HfZr3SSe7 (#156) was studied in evGW0@r²SCAN, where its theoretical band gap equals 1.16 eV.
SrBi5 (#12) was studied in GGA-PBEsol, where its lattice constant a equals 8.576 Å, its lattice constant b equals 10.95 Å, its lattice constant c equals 5.139 Å, its density equals 9.764 g/cm³, its mean distance to the nearest neighbour equals 3.220 Å and its mean distance from Sr to its 14 nearest neighbours equals 3.714 Å.
Within AM05, ZrPtGeSi (#31) is found to have a density of states within about 0.2 eV of the Fermi level of 0.258 states/eV per atom.
LuRu2 (Fd-3m) was studied in r²SCAN, where its theoretical band gap equals 0.00 eV. When LuRu2 (C14, P63/mmc) is measured, the band gap is 0 eV (a metal, no gap).
Within HISS, Ti3Mo (#71) is found to have a theoretical band gap of 0.00 eV.
Within SCAN+rVV10, W2VS3Se3 (#8) (remark: doubtful: it includes the strain energy of another functional's geometry) is found to have a formation energy of -0.76 eV/atom.
Cs3RbSe2 (#115) was studied in PBEsol+D3(BJ), where its mean electronic relative permittivity equals 3.551, its long-wavelength refractive index (mean over directions) equals 1.885 and its birefringence (extraordinary less ordinary index) equals 0.000.
CdTe (#160) was studied in HSE, where its volume equals 35.4 Å³/atom. When CdTe (F-43m) is measured, the volume is 34.01 Å³/atom (diffraction).
Within HSE, HfRh (#11) (remark: doubtful) is found to have a theoretical band gap of 0.00 eV. Measurements on HfRh (phase not stated) find a band gap of 0 eV (a metal, no gap).
Al3In5 (Amm2) was studied in mBEEF, where its formation energy equals 0.15 eV/atom.
AuAgIn3Sn (#25) (at a pressure of 3 GPa) was studied in GGA-PBEsol, where its volume equals 22.8 Å³/atom.
NaTlFe2S4 (C2) was studied in PBE0, where its theoretical band gap equals 2.62 eV.
γ-Sn3N4 was studied in r²SCAN, where its lowest optical phonon at the zone centre (negative if imaginary) equals 106.2 cm⁻¹, its mean lattice thermal conductivity at 300 K equals 43.73 W/(m K) and its mean lattice thermal conductivity at 300 K with a single isotope of each element equals 46.67 W/(m K).
Zn2Al (Fm-3m) was studied in MS2, where its volume equals 17.4 Å³/atom.
In4GaAsSb4 (#160) was studied in GGA-PBEsol, where its volume equals 32.1 Å³/atom.
HfCu3Se3S (R3m) was studied in r²SCAN+SOC, where its volume equals 22.6 Å³/atom.
Ag8Sn3Ge (P1) was studied in SevenNet-l3i5 (machine-learned potential), where its transverse speed of sound in a polycrystal equals 0.858 km/s and its elastic Debye temperature equals 107.3 K.
bixbyite In2O3 ((001)-plane biaxial strain: -1.2%) was studied in HSE12s, where its theoretical smallest direct gap equals 2.974 eV. When unstrained In2O3 (Ia-3) is measured, the band gap is 2.6 eV.
NbMoRh2Pt2Zn2 (#21) was studied in GGA-PBEsol, where its lowest optical phonon at the zone centre (negative if imaginary) equals 65.37 cm⁻¹.
Ag2In2Se3S (#6) ([010] axis strained by +2%, remaining dimensions unchanged) was studied in r²SCAN, where its mean distance to the nearest neighbour equals 2.520 Å, its shortest distance from S to its first shell of neighbours equals 2.404 Å and its longest distance from S to its first shell of neighbours equals 2.520 Å.
Sc3CoAu2 (#123) was studied in HSE, where its magnetic moment equals 0.16 μB/atom.
BaTa2O6 (#55) was studied in HSE06+BSE, where its binding energy of the lowest direct exciton equals 0.516 eV and its refractive index at 589 nm with excitons equals 2.254.
Within HSE, AuScTe2 (#122) is found to have a theoretical smallest direct gap of 2.055 eV and a hole mass (harmonic mean over directions) of 1.124 m_e.
Within r²SCAN, Rb3BAs2 (#15) (shear strain of +1.8% between the [001] and [010] directions) is found to have an energy relative to the unstrained cell of 0.256 meV/atom and a shear stress of 0.133 GPa.
Within HSE12s, monoclinic BaBiO3 (#12) ((001)-plane biaxial strain: -1%) is found to have a theoretical band gap of 1.09 eV.
YNiBi (P63/mmc) was studied in DFT-LDA, where its bulk modulus equals 97 GPa.
Within GGA-PBEsol, BaPbWO6 (P312) is found to have a lowest optical phonon at the zone centre (negative if imaginary) of 29.03 cm⁻¹, a mean electronic relative permittivity of 5.074 and a long-wavelength refractive index (mean over directions) of 2.253.
Ti2Pt2SnSi (#115) was studied in GGA-PBEsol, where its lowest optical phonon at the zone centre (negative if imaginary) equals 103.5 cm⁻¹.
Within HLE17, Mn3HgS3Te (#25) (keeping the Mg3HgS3Te lattice) is found to have a theoretical band gap of 1.07 eV.
Within r²SCAN, La3Se2SF3 (R32) (on the lattice of Y3Se2SF3) is found to have a mean distance to the nearest neighbour of 2.515 Å and a mean distance from the La site to its 3 nearest neighbours of 2.281 Å.
Si4C3Ge (P-43m) (+0.5% biaxial strain in the (001) plane) was studied in r²SCAN, where its density equals 3.603 g/cm³, its mean distance to the nearest neighbour equals 1.998 Å, its shortest distance from C to its first shell of neighbours equals 1.969 Å, its longest distance from C to its first shell of neighbours equals 1.971 Å and its strain normal to the (001) plane equals -0.344 %.
WMo2STe3Se2 (#8) ((001)-plane biaxial strain: -3%) was studied in r²SCAN+rVV10, where its theoretical smallest direct gap equals 1.384 eV.